SrCa(O₂)₂ [C2/m, No. 12] | DFT-r2SCAN | volume: 13.0 Å³/atom
Rb₂Pb₂O₃ [I2₁3, No. 199] | r2SCAN+rVV10 | volume: 23.2 Å³/atom
orthorhombic molybdenum monoboride | DFT-r2SCAN | volume: 10.3 Å³/atom; vs expt.: MoB (I41/amd): volume 10.23 Å³/atom (diffraction)
CaV₃O₆ [P2₁/c, No. 14] | r2SCAN+U | volume: 10.8 Å³/atom
SrCaCu(PO₄)₂ [P1̄, No. 2] | r2SCAN+U | volume: 12.5 Å³/atom
V₄O₅ [I4/m, No. 87] | r2SCAN+U | volume: 10.1 Å³/atom
In₄SnO₇ [Pmn2₁, No. 31] | DFT-r2SCAN | volume: 15.8 Å³/atom
RbNa₂P [Fm3̄m, No. 225] | r2SCAN+rVV10 | volume: 24.3 Å³/atom
Ra₂CuSeO₆ [I4/mmm, No. 139] | DFT-HSE06 | volume: 13.5 Å³/atom
K₃Mg₂Cl₇ [I4/mmm, No. 139] | DFT-r2SCAN | volume: 26.0 Å³/atom
BN [F-43m] | DFT-r2SCAN | volume: 5.9 Å³/atom; vs expt.: volume 5.91 Å³/atom (diffraction)
TaAu₄ [I4/mmm, No. 139] | DFT-r2SCAN | volume: 17.5 Å³/atom